Calculated properties

Calculations on InBa2LiS4 (C2) with r2SCAN yield a calculated bandgap of 2.6 eV. Experimentally, InBa2LiS4 (P21/c) has a band gap of 3.05 eV (diffuse reflectance).
With r2SCAN, we obtain for GaAgY (C2/m) a total magnetic moment per atom of 0.0 μB per atom.
Calculations on Mn3HF5 (Pmn21) with r2SCAN+U (remark: the magnetic order is undecided) yield a total magnetic moment per atom of 0.0 μB per atom.
With r2SCAN, we obtain for Mg4KN3 (P4/mmm) a ΔH_f of -0.6 eV per atom.
Calculations on S2O2Cl5 (R3) with r2SCAN+rVV10 yield an average volume per atom of 24 Å³/atom.
Calculations on Ni3NaO6Br (P1) with r2SCAN+rVV10 yield a total magnetic moment per atom of 0.0 μB per atom.
With r2SCAN, we obtain for In3Mg5Tm (Amm2) (remark: 4f levels left out) a calculated bandgap of 0.0 eV.
With r2SCAN, we obtain for CuNiLi2H6 (Fm-3m) an average volume per atom of 7 Å³/atom.
Calculations on Ni4RbCs3O8 (Cm) with r2SCAN yield a maximum atomic magnetic moment μ_max of 1.68 μB, a magnetic polarization J of 0.00 T and a magnetic energy difference ΔE = E_other − E_FM (lowest-energy other order) of -145 meV per magnetic atom.
Calculations on BaAlBO4 (R3) with PBEsol yield a ΔH_f of -2.8 eV per atom.
Calculations on LaTeI (Pmmn) with r2SCAN+rVV10 yield a mass per unit volume of 5.06 g cm⁻³, an energy above the convex hull of competing phases of 76 meV atom⁻¹ and an E_coh per atom of 4.49 eV per atom.
Calculations on Pa2Ru2Sn (P4/mbm) (compare: mixture) with LDA yield a V_0 (LDA) of 19.71 Å³/atom and a LDA-calculated formation enthalpy ΔH_f at 0 K of -0.551 eV per atom.
Calculations on FeTiSbO6 (P42nm) with r2SCAN+U yield an average volume per atom of 11 Å³/atom.
With PBEsol, we obtain for Al3CdLa2 (R-3m) a mean linear thermal expansion coefficient at 300 K (full QHA, PBEsol) of 14.7 10⁻⁶/K and a PBEsol thermal expansion mode cancellation ratio −α_neg/α_pos at 300 K of 0.0 %.
With r2SCAN+U, we obtain for TiICl2 (P-1) a ΔH_f of -1.6 eV per atom.
Calculations on Nb6Zr2C7 (Fm-3m) with r2SCAN yield an average volume per atom of 12 Å³/atom.
Calculations on barium monogermanide (Cmcm) with PBE yield a mass per unit volume of 5.20 g cm⁻³, an energy above the convex hull of competing phases of -34 meV atom⁻¹, an E_coh per atom of 3.42 eV per atom and an electronic DOS g(E_F) of 0.31 per eV per atom.
Calculations on Cr3SeCl7 (P3m1) with HSE06 yield a Heyd–Scuseria–Ernzerhof (HSE06) energy gap E_g of 3.04 eV.
Calculations on orthorhombic copper germanium selenide with r2SCAN+rVV10 yield a mass per unit volume of 5.68 g cm⁻³, an energy above the convex hull of competing phases of 13 meV atom⁻¹ and an E_coh per atom of 3.69 eV per atom. Experimentally, it has a density of 5.57 g/cm³.
With r2SCAN+rVV10, we obtain for BaRb2Cl4 (I4/mmm) a mass per unit volume of 2.58 g cm⁻³, an energy above the convex hull of competing phases of 170 meV atom⁻¹ and an E_coh per atom of 3.74 eV per atom.
With r2SCAN, we obtain for CrBiS3 (Pnma) a ΔH_f of -0.7 eV per atom.
Calculations on two-layer pseudowollastonite (calcium metasilicate) (C2/c) with r2SCAN yield an average volume per atom of 13 Å³/atom. In experiments on it, the volume is 13.27 Å³/atom (diffraction).
With r2SCAN, we obtain for NiRbO3 (P6_3/mmc) a maximum atomic magnetic moment μ_max of 0.23 μB, a magnetic polarization J of 0.16 T, an abs(P(E_F)) of 100 % and a magnetic energy difference ΔE = E_other − E_FM (lowest-energy other order) of 5 meV per magnetic atom.
With PBE, we obtain for Ba2TlCsI6 (Pmn2_1) an average volume per atom of 54 Å³/atom.
Calculations on DyLiO2 (Pnma) with r2SCAN yield a ΔH_f of -3.2 eV per atom.
Calculations on Fe2La2P2N (C2/m) with r2SCAN yield an average volume per atom of 17 Å³/atom.
With r2SCAN+D4, we obtain for Hg7O6Cl2 (C2) a calculated bandgap of 1.8 eV.
Calculations on MoPbCa2O6 (Cmcm) with HSE06 yield a calculated minimum direct band gap of 2.92 eV.
Calculations on BiY2O3Br3 (C2/m) with HSE06 yield a calculated minimum direct band gap of 4.36 eV.
With r2SCAN, we obtain for PtScF6 (P-1) an average volume per atom of 14 Å³/atom.
With DD-RSH-CAM with spin-orbit coupling, we obtain for Ga2SeS (P6_3mc) a calculated DD-RSH-CAM minimum direct gap minus fundamental gap of 0.26 eV.
With derived from G₀W₀@HSE06, we obtain for TlIrKH7 (Cm) (start: HSE06) a band gap increase from HSE06 to G0W0 of 1.23 eV.